{"compound": "Sc2SrS4", "space_group": "Pnma", "method": "HSE06", "calculated E_g (direct) [eV]": 2.29, "calculated E_g (with SOC) [eV]": 2.28}
{"compound": "Pd5Cs9C5(11-20)", "space_group": "R-3", "method": "r2SCAN", "work function φ [eV]": 0.98}
{"compound": "Zr12CsSi12Te7Se5I", "space_group": "Amm2", "method": "r2SCAN+rVV10", "formation energy [eV atom⁻¹]": -1.07}
{"compound": "Ti4GaN3", "space_group": "P63/mmc", "method": "r2SCAN", "formation energy [eV atom⁻¹]": -1.65}
{"compound": "RuNaO3", "space_group": "Pnma", "method": "HSE06", "calculated E_g (direct) [eV]": 1.42}
{"compound": "thulium(III) carbodiimide", "space_group": "R-3c", "method": "a fit to the RPA's screening (on r2SCAN's bands)", "screening wavenumber [Å⁻¹]": 1.26}
{"compound": "NaK2As", "space_group": "Cmcm", "method": "HSE06", "calculated band-gap energy [eV]": 0.65}
{"compound": "AlPSeS3", "space_group": "P-4", "method": "HSE06+D3", "calculated E_g (with SOC) [eV]": 2.72, "decomposition energy (negative if stable) [meV atom⁻¹]": 32}
{"compound": "La2OS2", "space_group": "R-3m", "system": "neutral S monovacancy, under sulfur-rich conditions", "method": "r2SCAN+rVV10", "formation energy [eV]": 4.23}
{"compound": "IrBa4O7(100)", "space_group": "C2", "method": "r2SCAN", "H adsorption energy at an anion site [eV]": -1.28}
{"compound": "AlReSi", "space_group": "Cmcm", "method": "r2SCAN", "net spin moment [μB/atom]": 0.00}
{"compound": "K3LaF6", "space_group": "Ia-3", "method": "r2SCAN+rVV10", "ρ [g/cm³]": 2.94, "decomposition energy (negative if stable) [meV atom⁻¹]": 88, "cohesive energy [eV atom⁻¹]": 4.77}
{"compound": "Ti2ThCu2O7(113)", "space_group": "P42212", "method": "r2SCAN", "surface formation energy [J/m2]": 0.96}
{"compound": "TiPbCa2Si2O10", "space_group": "P-1", "method": "HSE06", "calculated E_g (direct) [eV]": 4.06}
{"compound": "Ag2WS4", "space_group": "I-42m", "system": "(001) surface, against: water", "method": "HSE06, with the vacuum from r2SCAN+rVV10", "ionization energy I from DFT-HSE06 [eV]": 6.21, "E_vac − E_C (HSE06) [eV]": 4.26}
{"compound": "Cu3La3As4", "space_group": "I-43d", "method": "r2SCAN", "formation energy [eV atom⁻¹]": -1.03}
{"compound": "GaZn3Ni5As", "space_group": "Amm2", "system": "spin polarisation off", "method": "r2SCAN+rVV10", "ρ [g/cm³]": 8.80, "cohesive energy [eV atom⁻¹]": 3.77, "Fermi-level density of states [per eV per atom]": 0.476}
{"compound": "LaFe4P2", "space_group": "P42/mnm", "method": "r2SCAN", "ρ [g/cm³]": 6.74, "decomposition energy (negative if stable) [meV atom⁻¹]": 110, "cohesive energy [eV atom⁻¹]": 4.76, "Fermi-level density of states [per eV per atom]": 0.49}
{"compound": "Co4B6O13", "space_group": "I-43m", "method": "HSE06", "mean atomic volume [Å3/atom]": 9.1, "expt.": "volume 9.11 Å³/atom (diffraction)"}
{"compound": "Ga2ZnGeN4(112)", "space_group": "I-42m", "method": "r2SCAN", "remark": "may be polar", "surface formation energy [J/m2]": 2.51}
{"compound": "Cu12Bi20Y2KO24Se10(001)", "space_group": "Pmm2", "method": "r2SCAN", "remark": "on the first side of (001), C next to Cu, O to Bi and Cu", "energy barrier for dissociating gaseous CO2 on the surface (r²SCAN) [eV]": 1.64, "adsorption energy ΔE_ads of CO2 dissociated into neighboring fragments, calculated with r2SCAN [eV]": 1.34, "CO2 dissociation TS energy (r2SCAN) [eV]": 1.64}
{"compound": "Ca2N", "space_group": "Fd-3m", "method": "r2SCAN+rVV10", "bulk modulus [GPa]": 47, "expt.": "Ca2N (R-3m): bulk modulus 45 GPa (synchrotron powder XRD in a diamond-anvil cell at room temperature)"}
{"compound": "TaTi6C7(3-2-12)", "space_group": "R-3", "system": "slab: large", "method": "RPBE", "energy of hydrogen adsorption with the revised Perdew–Burke–Ernzerhof (RPBE) functional [eV]": -0.28}
{"compound": "Al4ZnPtAs4", "space_group": "I-4", "method": "HSE06", "calculated E_g (direct) [eV]": 1.41}
{"compound": "RhFe6NiSr8O24", "space_group": "P4/mmm", "method": "r2SCAN", "formation energy [eV atom⁻¹]": -2.17}
{"compound": "RhCaO3", "space_group": "Pnma", "method": "a learned potential, on slabs that it relaxed and DFT didn't", "area-weighted surface energy of the Wulff shape (MLIP-relaxed slabs, no DFT relaxation) [J/m2]": 1.55, "relative area of the predominant {hkl} family on the equilibrium crystal shape (ECS), from MLIP-optimized slabs without DFT reoptimization [%]": 23, "flatness of the Wulff polyhedron based on surface slabs relaxed only with a machine-learned force field": 1.12, "elongation of the Wulff construction from slabs optimized with a machine learning interatomic potential but not with DFT": 1.16, "sphericity Ψ of the Wulff construction from slabs optimized with a machine-learned interatomic potential and not with DFT": 0.95}
{"compound": "Zn3NiMgLi", "space_group": "C2", "method": "HSE06", "mean atomic volume [Å3/atom]": 15.1}
{"compound": "Pt3La(221)", "space_group": "Pm-3m", "method": "r2SCAN", "work function φ [eV]": 3.89}
{"compound": "Re3Ta3O(110)", "space_group": "Fd-3m", "method": "r2SCAN", "surface formation energy [J/m2]": 2.64}
{"compound": "Ti2Mo6Al", "space_group": "P-3m1", "method": "r2SCAN", "mean atomic volume [Å3/atom]": 15.7}
{"compound": "CaBaNI", "space_group": "R3m", "method": "r2SCAN", "shear modulus [GPa]": 22, "Young's modulus [GPa]": 56}
{"compound": "CdSnF6", "space_group": "Pn-3", "method": "r2SCAN+rVV10", "ρ [g/cm³]": 4.54, "decomposition energy (negative if stable) [meV atom⁻¹]": 18, "cohesive energy [eV atom⁻¹]": 3.92}